Computed values

Calculations on K2AgVSe4 [Fddd] with r²SCAN+rVV10 yield a volume per atom of 28.6 Å^3/atom. As measured, K2AgVSe4 (Fddd) has a volume of 28.67 Å³/atom (diffraction).